DFT results

formula; symmetry; theory; atomic volume [Å³/atom]; lab value
L12 Ni3Mn; Pm-3m, No. 221; SevenNet-0 (machine-learned potential); 11.3; volume = 11.60 Å³/atom (diffraction)
SiO2; R32, No. 155; LDA; 15.5; SiO2 (P3221): volume = 12.55 Å³/atom (diffraction)